Within DFT-r2SCAN, La5O5(O2)3 (space group Cm) is found to have a compression modulus of 98 GPa.
Ba2Nb4O7 (space group P4/mmm) was studied in DFT-r2SCAN, where its ρ equals 6.65 g cm⁻³, its energy relative to the most stable decomposition products equals 71 meV/atom and its electronic DOS g(E_F) equals 0.19 per eV per atom.
Ti6TaC7 (space group R-3) was studied in DFT-r2SCAN, where its compression modulus equals 274 GPa.
TaReO6 (space group P21) was studied in DFT-r2SCAN, where its ρ equals 7.22 g cm⁻³, its energy relative to the most stable decomposition products equals 3 meV/atom and its atomisation energy per atom equals 6.34 eV per atom.
A v(Bi)^0 center in Bi3TeS2 (space group P-3m1) (Bi-rich) was studied in r²SCAN+rVV10, where its formation energy E_f equals 1.11 eV.
Li2LaAlO4 (space group P3121) was studied in r²SCAN+U, at the ground state's structure, where its Ce(III) 5d level depth below E_C (est.) equals 0.46 eV.
The (010) surface of Ni3PdB2 (space group Fmm2) (no spin) was studied in DFT-r2SCAN, where its γ_surf equals 2.04 J m⁻².
CaLuYO4 (space group Pnma) was studied in an estimate of Ce³⁺'s light (r²SCAN+U ΔSCF and a learned potential's force constants), where its Ce(III) luminescence Stokes shift (est.) equals 0.36 eV and its estimated PL linewidth of each Ce(III) doublet component at T = 300 K equals 256 meV.
Within DFT-r2SCAN, BaSi2O5 (space group Pnma) is found to have a net spin moment of 0.00 Bohr magnetons per atom.
MgAl2ON2HF (space group P-3m1) was studied in r²SCAN+rVV10, where its volume equals 10.3 Å³/atom.
BiCdO2Br (space group P4mm) was studied in r²SCAN+D4, where its volume equals 21.2 Å³/atom.
Within the study of a defect (r²SCAN, against HSE06's band edges), an Al(Ti) center in Ti3O3N2 (space group C2/m) is found to have a defect formation energy E_f (E_F at midgap, most favorable chemical potentials) of 1.19 eV.
Cr4O5F2 (space group P-1) was studied in r²SCAN+U+rVV10, where its shear modulus equals 72 GPa and its modulus of elasticity equals 185 GPa.
NaGa2AlAs2Te2 (space group P-4m2) was studied in r²SCAN+rVV10, where its enthalpy of formation equals -0.56 eV per atom.
Within r²SCANh, PbLa7GaAl7O24 (space group R3) is found to have a calculated fundamental gap including spin–orbit effects of 1.50 eV, a ρ of 6.89 g cm⁻³ and an energy relative to the most stable decomposition products of 36 meV/atom.
ZnHfTa2O8 (space group C2/c) was studied in DD-r²SCANH with spin-orbit coupling, where its calculated E_gap equals 6.48 eV.